First-principles data

rhombohedral BFO in R3c (-4.5% biaxial (0001) strain at constant perpendicular cell length) was studied in PBE (remark: not the ground state), where its net moment equals 0.62 μB/atom. Measurements on BiFeO3 (perovskite) find a saturation moment per atom of 0.01 μB (in a saturating field, 5 K, weak ferromagnetism of canted antiferromagnet, epitaxial film, SQUID magnetometry).

LiBiHf2O6 in C2/m (+0.8% biaxial strain in the (001) plane) was studied in MACE-MPA-0+D3(BJ) (machine-learned potential), where its energy relative to the unstrained cell equals 0.679 meV/atom and its mean in-plane stress, positive in tension equals 0.879 GPa.

Within SevenNet-0 (machine-learned potential), CeO in Fm-3m (-0.5% biaxial strain in the (111) plane) is found to have a volume of 15.4 Å³/atom.

Within r2SCAN, titania (TiO2) in P4_2/nmc is found to have a volume of 9.8 Å³/atom. In the lab, TiO2 (P42/mnm) shows a volume of 10.41 Å³/atom (diffraction).

NbZrCSi in R3m was studied in AM05, where its density of states within about 0.2 eV of the Fermi level equals 0.727 states/eV per atom and its mean Fermi velocity equals 3.166 10⁵ m/s.

WSeTe in P-6m2 was studied in GW (G₀W₀@PBE), where its calculated smallest direct gap equals 1.022 eV.

Within LDA, Al2InScAs4 in P3m1 (biaxially strained by -0.75% in the (0001) plane) is found to have a volume of 24.6 Å³/atom.

Within GFN1-xTB (tight binding), B6N5P in P-62m (at 6 GPa) is found to have a calculated smallest direct gap of 0.326 eV.

6H-zinc(II) sulfide (P63mc starting geometry (form 2)) was studied in RPBE (remark: doubtful: it includes the strain energy of another functional's geometry), where its energy relative to the P63mc (form 1) structure equals 0.55 meV/atom.

Hg6Cd2S7Se in Cm was studied in Stillinger-Weber (force field) (remark: without LO-TO splitting), where its top optical phonon equals 366 cm-1.

MoReS2Te2 in Imm2 (+2% biaxial strain in the (010) plane, other dimensions held) was studied in PBE (remark: doubtful), where its density of states within about 0.4 eV of the Fermi level equals 0.419 states/eV per atom.

Within RPBE, SnSi5C6 in P3m1 (remark: doubtful: it includes the strain energy of another functional's geometry) is found to have an energy of formation of 0.07 eV/atom.

Within PBE, IrRu2TiO8 in Pmmm is found to have a density of 7.320 g/cm³, a mean distance to the nearest neighbour of 1.974 Å, a lattice constant a of 3.103 Å, a lattice constant b of 6.455 Å, a lattice constant c of 6.458 Å and a mean distance from the Ti site to its 6 nearest neighbours of 1.983 Å.

ZnVAsO6 in Cm was studied in vdW-DF, where its calculated smallest direct gap equals 2.243 eV.

Within optB88-vdW, ZnHg2Pd in Pmm2 (biaxially strained by -3% in the (001) plane) is found to have a density of states within about 0.2 eV of the Fermi level of 0.357 states/eV per atom and a mean in-plane stress, positive in tension of -2.260 GPa.

Within PET-OMat-S (machine-learned potential), Mo3NbTaNi in Cmm2 is found to have a volume of 15.7 Å³/atom.